According to HSE06+D3(BJ), benzene I (C$_{6}$H$_{6}$) (+0.75% equibiaxial strain in (010)) has a volume of 9.6 Å³ per atom. As measured, unstrained C6H6 (Pbca) has a volume of 10.30 Å³/atom (150 K, diffraction).

At the r2SCAN+rVV10 level, RuI3 in C2/m shows a volume of 32.6 Å³ per atom.